crystal & space group & theory & bulk modulus [GPa] & experimental value \\
\hline
C$_{10}$H$_{8}$ClN$_{3}$O$_{2}$ & #2 & r2SCAN+rVV10 & 11 & - \\
CrP4 & Cc & r2SCAN & 96 & CrP4 (C2/c): bulk modulus 132.3 GPa (powder, X-ray diffraction in a diamond anvil cell) \\
CaY$_{2}$O$_{2}$ (calcium yttrium oxide) & #139 & r2SCAN+rVV10 & 44 & - \\
FeNF$_{2}$ & #12 & r2SCAN+U+rVV10 & 19 & - \\
MgTi3Zn4 & Pmmm & r2SCAN & 102 & - \\
CsKYb$_{2}$P$_{2}$ (cesium potassium ytterbium phosphide) & #99 & r2SCAN+rVV10 & 26 & - \\
LaMgPdSi$_{2}$ (lanthanum magnesium palladium silicide) & #119 & r2SCAN & 98 & - \\
intermetallic MnPdCu$_{2}$ & #123 & r2SCAN & 150 & - \\
Sn4SI6 & C2/m & r2SCAN+rVV10 & 20 & - \\
(NH$_{3}$OH)$_{2}$TiF$_{6}$·2H$_{2}$O & #14 & r2SCAN+U+rVV10 & 30 & - \\
YZrSbO6 & P-31c & r2SCAN & 153 & - \\
alane (AlH$_{3}$) & #227 & r2SCAN & 38 & AlH3 (R-3c): bulk modulus 47.9 GPa (298 K, DAC XRD compression) \\